Task: estimate the r2SCAN+rVV10 result for ScTiTe (space group Pnma, no. 62).
Answer: density 5.97 g/cm³, cohesive energy 4.68 eV/atom and states at Fermi level 0.585 per eV per atom

Q: What does r²SCAN give for the YCu₂Si₂ (101) surface (space group I4/mmm, no. 139)?
A: The surface energy is 1.7 J/m2.

Q: What does r2SCAN with the coupling to phonons give for Y₃GaN (space group Pm3̄m, no. 221)?
A: The Sommerfeld coefficient γ in r2SCAN, with any correction for spin-orbit coupling is 5.40 mJ/(mol K²).

Q: What does r²SCAN give for In2S3 (space group R3m)?
A: The volume is 25 Å³/atom.
Experiment gives In2S3 (R-3c) a volume of 21.83 Å³/atom (diffraction).

Task: estimate the r2SCAN+rVV10 result for Tl₂LaSbS₄ (space group C2, no. 5).
Answer: formation energy -1.1 eV/atom

Q: What does PBEsol give for the HfBeGa₂ (211) surface (space group P4/mmm, no. 123)?
A: The surface energy is 1.8 J/m2.

Task: estimate the the bands' velocities (r2SCAN, with PBEsol's spin-orbit correction) result for Ta₃Mo₄Re (space group P4/mmm, no. 123) (spin-orbit: if heavy).
Answer: plasma energy in r2SCAN, with any correction for spin-orbit coupling 5.73 eV

Task: estimate the r²SCAN result for the Rb₂BaPb₂UO₉ (022̄1) surface (space group P3̄m1, no. 164) (remark: may be polar).
Answer: surface energy 0.9 J/m2